1. Au2Ti (No. 139), ε_biax = -0.8% in the (001) plane: MACE-MPA-0 (machine-learned potential) (remark: without LO-TO splitting) highest zone-center phonon frequency 203 cm⁻¹
2. CN2Nb3 (No. 12): PET-OMAD-S (machine-learned potential) (remark: without LO-TO splitting) highest zone-center phonon frequency 654 cm⁻¹
3. CrF4In (No. 215): CHGNet 0.3.0 (machine-learned potential) (remark: without LO-TO splitting) highest zone-center phonon frequency 332 cm⁻¹
4. ordered Sn0.375Si0.125Ge0.5 (No. 156): GFN1-xTB (tight binding) (remark: without LO-TO splitting) highest zone-center phonon frequency 286 cm⁻¹
5. C2GePb3 (No. 119): PET-OMAD-S (machine-learned potential) (remark: without LO-TO splitting) highest zone-center phonon frequency 469 cm⁻¹
6. ordered In0.5Ga0.5S0.5Se0.5 (No. 187): PBE+D3(BJ) (remark: without LO-TO splitting) highest zone-center phonon frequency 318 cm⁻¹
7. CdLi3 (No. 225), in the Li3Pt lattice: PBE (remark: without LO-TO splitting) highest zone-center phonon frequency 452 cm⁻¹
8. NbO4Y (No. 65): SevenNet-0 (machine-learned potential) (remark: without LO-TO splitting) highest zone-center phonon frequency 742 cm⁻¹ [measured: NbO4Y (M fergusonite (monoclinic), C2/c): highest zone-centre phonon = 815 cm⁻¹ (powder, Raman-active modes only, Raman spectroscopy)]
9. PbI2, sheet: rSCAN (remark: without LO-TO splitting) highest zone-center phonon frequency 120 cm⁻¹
10. CaSSbY (No. 123): SevenNet-0 (machine-learned potential) (remark: without LO-TO splitting) highest zone-center phonon frequency 214 cm⁻¹
11. AlTc2 (No. 139), uniaxial strain ε = -2.25% along [001]: PBEsol (remark: without LO-TO splitting) highest zone-center phonon frequency 355 cm⁻¹
12. BN2Sb (No. 160): PET-OMat-S (machine-learned potential) (remark: without LO-TO splitting) highest zone-center phonon frequency 882 cm⁻¹
13. HfSiO4 (F-43m): PBE (remark: without LO-TO splitting) highest zone-center phonon frequency 1055 cm⁻¹ [measured: HfSiO4 (I41/amd): highest zone-centre phonon = 1018 cm⁻¹ (Raman spectroscopy)]
14. CuNSr (No. 194): PBE (remark: without LO-TO splitting) highest zone-center phonon frequency 263 cm⁻¹
15. ClNSr2 (No. 166), ε_biax = +2% in the (0001) plane: PBEsol (remark: without LO-TO splitting) highest zone-center phonon frequency 368 cm⁻¹
16. GeO4Zr (No. 65): PBEsol (remark: doubtful; without LO-TO splitting) highest zone-center phonon frequency 781 cm⁻¹ [measured: GeO4Zr (I41/a): highest zone-centre phonon = 802 cm⁻¹ (powder, Raman spectroscopy)]
17. P3Sb (Pm): PBEsol (remark: without LO-TO splitting) highest zone-center phonon frequency 383 cm⁻¹
18. GeSi2 (P3m1), -2.4% biaxial strain in the (11-20) plane: PET-OMAD-S (machine-learned potential) (remark: without LO-TO splitting) highest zone-center phonon frequency 499 cm⁻¹
19. ordered CuGa0.5In0.5O2 (No. 164): PBEsol (remark: without LO-TO splitting) highest zone-center phonon frequency 724 cm⁻¹
20. ordered W0.5Mo0.5Se2, two-dimensional (2D) nanosheet, uniaxial strain of +0.75% in the sheet plane, transverse to the shortest primitive vector: Stillinger-Weber (force field) (remark: doubtful: the cell may not be fully relaxed; without LO-TO splitting) highest zone-center phonon frequency 392 cm⁻¹
21. MgGeSSe (R3m): PBEsol (remark: without LO-TO splitting) highest zone-center phonon frequency 261 cm⁻¹
22. AsClTi (No. 156): LDA (remark: without LO-TO splitting) highest zone-center phonon frequency 329 cm⁻¹
23. Ga4AlN5 (I-4m2): r2SCAN (remark: without LO-TO splitting) highest zone-center phonon frequency 783 cm⁻¹
24. rock salt PbSe: PBEsol (remark: without LO-TO splitting) highest zone-center phonon frequency 49 cm⁻¹ [measured: zone-centre TO phonon = 44 cm⁻¹ (NaCl type, 77 K)]
25. ordered Cd0.5Zn0.5S0.5Se0.5 (No. 156), in the HgZnSSe lattice: r2SCAN (remark: without LO-TO splitting) highest zone-center phonon frequency 290 cm⁻¹
26. HfTe2 (No. 164): optB88-vdW (remark: without LO-TO splitting) highest zone-center phonon frequency 168 cm⁻¹
27. V2Se5 (I4/mmm): PET-OMAD-S (machine-learned potential) (remark: without LO-TO splitting) highest zone-center phonon frequency 315 cm⁻¹
28. Cd2Zn3S4Se (R3m): Stillinger-Weber (force field) (remark: without LO-TO splitting) highest zone-center phonon frequency 451 cm⁻¹
29. C2SiW (No. 186): r2SCAN (remark: without LO-TO splitting) highest zone-center phonon frequency 783 cm⁻¹
30. B2 YRh (Pm-3m), -2.25% uniaxial strain along [001], other dimensions held: PBEsol (remark: without LO-TO splitting) highest zone-center phonon frequency 154 cm⁻¹
31. NbS4Ti, two-dimensional (2D) nanosheet: MACE-MPA-0 (machine-learned potential) (remark: without LO-TO splitting) highest zone-center phonon frequency 342 cm⁻¹
32. Cl3Sc (No. 148), ε_biax = +4.5% in the (0001) plane: PET-OMat-S+D3(BJ) (machine-learned potential) (remark: without LO-TO splitting) highest zone-center phonon frequency 325 cm⁻¹